Calculated properties

crystal; space group; case; functional; remark; result; observed
tetragonal GaRb2F5; P4/mmm, No. 123; -; GGA-PBEsol; -; "C33 94.90 GPa; C44 11.58 GPa; νH 0.269; longitudinal wave velocity of the polycrystalline aggregate 3.408 km/s; vt (polycrystal) 1.917 km/s; Debye characteristic temperature from elastic data 239.2 K"; -
Bi2O2S; P-3m1; -; DD-r2SCANH; -; computed E_gap 2.40 eV; -
BaZn3; P4/mmm; -; HSE06; -; computed E_gap 0.00 eV; -
BaSc2Ag3; P4/mmm; -; WC; -; density of electronic states g(E) within roughly 0.2 eV on either side of the Fermi level 0.793 states/eV per atom; -
Ba2CaSb2; P-3m1; -; PET-MAD-S 1.6 (machine-learned potential); -; formation energy from the elements -1.20 eV atom⁻¹; -
monoclinic LuYLi2SeS3; Pm, No. 6; -; AM05; -; mean atomic volume 20.1 Å^3/atom; -
hexagonal MoMgN2; P63/mmc, No. 194; -; rSCAN; -; mean atomic volume 9.6 Å^3/atom; volume = 9.68 Å³/atom (298 K, diffraction)
orthorhombic AlTi3; Fmmm, No. 69; -; HSE06; -; density of electronic states g(E) within roughly 0.4 eV on either side of the Fermi level 0.663 states/eV per atom; -
tetragonal AlIn2Sc; P4/mmm, No. 123; -; SCAN; doubtful: it includes the strain energy of another functional's geometry; formation energy from the elements -0.45 eV atom⁻¹; -
MgHf2C; R-3m; -; GGA-PBEsol; -; "lowest optical-branch frequency at the BZ center (negative for an imaginary mode) 123.9 1/cm; basal-plane ρe-ph at 300 K 21.07 μΩ-cm; phonon-induced electrical resistivity in the c direction at 300 K 43.53 μΩ-cm; λe-ph 0.289; electron mean free path λ (300 K) 9.388 nm"; -
In2AlNAs2; P3m1; -; GGA-PBEsol; -; bulk modulus 74 GPa; -
CrB-type NiB; -; sheared by +4.5% between the [100] and [010] axes; HSE06; without LO-TO splitting; highest-frequency Γ mode without LO–TO splitting 797 1/cm; -